r2SCAN meta-GGA run on tetragonal Cu2TlBSe4 (I-4) finished: average volume per atom = 21.1 Å3/atom
DFT (PBEsol) run on trigonal AlVW (P3m1) finished: average volume per atom = 14.5 Å3/atom
r2SCAN meta-GGA run on monoclinic Pd4AuSn (C2/m) finished: average volume per atom = 16.1 Å3/atom
vdW-DF3-opt2 run on MoI6 (R-3), at 8 GPa finished: average volume per atom = 28.4 Å3/atom
PET-MAD-S 1.6 (machine-learned potential) run on chalcopyrite copper gallium disulfide (I-42d), +0.75% biaxial strain in the (001) plane finished: average volume per atom = 18.7 Å3/atom [experiment: unstrained CuGaS2 (I-42d): volume = 18.75 Å³/atom (diffraction)]
MS-PBEl run on orthorhombic BaSrPt2Ge6 (Amm2) finished: average volume per atom = 21.0 Å3/atom
r2SCAN meta-GGA run on TiTa2Nb2 (C2/m) finished: average volume per atom = 17.8 Å3/atom
SevenNet-l3i5 (machine-learned potential) run on monoclinic RbMgAuSe2 (P2/c) finished: average volume per atom = 30.0 Å3/atom
DFT-LDA run on gittinsite (CaZrSi2O7) finished: average volume per atom = 12.0 Å3/atom [experiment: volume = 12.38 Å³/atom (diffraction)]
HSE06 hybrid DFT run on monoclinic Ba2SrIn2AsP3 (Cm) finished: average volume per atom = 28.7 Å3/atom
HSE12s run on trigonal Mo6N (P-31m) finished: average volume per atom = 14.0 Å3/atom
DFT (PBEsol) run on tetragonal LaYV2O8 (I-4m2), at 3 GPa finished: average volume per atom = 13.7 Å3/atom
HSE06 hybrid DFT run on orthorhombic HgMg4Se4Te (Imm2) finished: average volume per atom = 28.3 Å3/atom
PET-MAD-S 1.6 (machine-learned potential) run on cubic CaYAgGa (F-43m) finished: average volume per atom = 23.9 Å3/atom
HSE06 hybrid DFT run on monoclinic Ga2Al3As5 (Cm) finished: average volume per atom = 22.9 Å3/atom
DFT-LDA run on Cu2ZnSnS2Se2 (Fmm2) finished: average volume per atom = 20.5 Å3/atom
DFT (PBEsol) run on orthorhombic KIn2 (Imma) finished: average volume per atom = 31.0 Å3/atom
BLYP run on tetragonal TiVCo2Sb2 (P-4m2) finished: average volume per atom = 17.6 Å3/atom
PET-OMat-S (machine-learned potential) run on hexagonal FeAl2Si (P63/mmc) finished: average volume per atom = 13.4 Å3/atom
HSE06 hybrid DFT run on cubic Ba2HfZrO6 (Fm-3m), at 10 GPa finished: average volume per atom = 13.8 Å3/atom
MACE-MPA-0 (machine-learned potential) run on monoclinic Ti4CN3 (P2/m) finished: average volume per atom = 9.6 Å3/atom
PET-MAD-S 1.6 (machine-learned potential) run on NaCaBN2 (I-4m2) finished: average volume per atom = 17.7 Å3/atom
PET-OMAD-S (machine-learned potential) run on VS (P-6m2) finished: average volume per atom = 12.7 Å3/atom [experiment: VS (P63/mmc): volume = 14.21 Å³/atom (diffraction)]
r2SCAN meta-GGA run on Na2CuAsS4 (I-42m) finished: average volume per atom = 22.7 Å3/atom
r2SCAN meta-GGA run on orthorhombic Ti3O (Cmcm) finished: average volume per atom = 14.5 Å3/atom [experiment: Ti3O (P-31c): volume = 13.72 Å³/atom (diffraction)]
r2SCAN meta-GGA run on tetragonal Mg5S4Te (I-4m2) finished: average volume per atom = 24.6 Å3/atom
DFT (PBEsol) run on HfTi2In3 (P-3m1) finished: average volume per atom = 19.7 Å3/atom
DFT (PBEsol) run on orthorhombic perovskite lanthanum gallate, +0.75% biaxial strain in the (001) plane finished: average volume per atom = 11.8 Å3/atom [experiment: unstrained LaGaO3 (Pnma): volume = 11.78 Å³/atom (diffraction)]
HSE06 hybrid DFT run on AlB2-type yttrium disilicide finished: average volume per atom = 19.0 Å3/atom [experiment: volume = 17.53 Å³/atom (diffraction)]
r2SCAN+SOC run on tetragonal BaGa6 (P4/mmm) finished: average volume per atom = 22.2 Å3/atom
LAK run on cubic perovskite BaFeO3, +2.4% biaxial strain in the (111) plane finished: average volume per atom = 13.2 Å3/atom [experiment: unstrained BaFeO3 (R3m): volume = 13.08 Å³/atom (293 K, diffraction)]
DFT-LDA run on cubic BaPO3 (Fm-3m) finished: average volume per atom = 11.5 Å3/atom